DFT results

r2SCAN meta-GGA gives tetragonal Ni4ScLuB4C2 [P4/mmm] a density of 7.08 g/cm³, an energy above competing phases of 3 meV/atom, a cohesive energy of 6.12 eV/atom and a states at Fermi level of 0.55 per eV per atom.
r2SCAN+rVV10 gives the (10-14) surface plane of rhombohedral W2B3 (tungsten boride) [R-3m] a work function of 4.54 eV.
r2SCAN meta-GGA predicts that the (10-13) surface plane of hexagonal MgTaN2 (magnesium tantalum nitride) [P63/mmc] has a work function of 3.58 eV.
r2SCAN meta-GGA predicts that the (10-13) surface plane of trigonal TiMo2C2 (titanium molybdenum carbide) [P-3m1] has a surface energy of 2.63 J/m2.
DFT (PBEsol) predicts that the V-phase AlSc2Si2(211) surface has a surface energy of 1.49 J/m2.
Boltzmann equation in PET-MAD, on a structure that the potential relaxed and DFT didn't gives orthorhombic RbGaSb4 (rubidium gallium antimonide) [Pnma] (temperature: 300) a mean lattice thermal conductivity at 300 K by the Boltzmann equation in a learned potential of 1.27 W/(m K), a lattice thermal conductivity in its best direction at 300 K by the Boltzmann equation in a learned potential of 2.52 W/(m K), a lattice thermal conductivity in its worst direction at 300 K by the Boltzmann equation in a learned potential of 0.58 W/(m K), a ratio of the best direction's lattice thermal conductivity to the worst's at 300 K by the Boltzmann equation in a learned potential of 4.34, a mean lattice thermal conductivity with one isotope of each element at 300 K by the Boltzmann equation in a learned potential of 1.28 W/(m K) and a mean width of the phonons, as a share of their frequency, at 300 K by the Boltzmann equation in a learned potential of 1.40 %.
r2SCANh gives ZnAs2 [Pna21] a static dielectric constant of 10.8. Measurements on ZnAs2 (P21/c) find a static permittivity of 15.
r2SCANh gives hexagonal Tl2Mo4O13 (thallium molybdenum oxide) [P63] a theoretical band gap of 2.82 eV.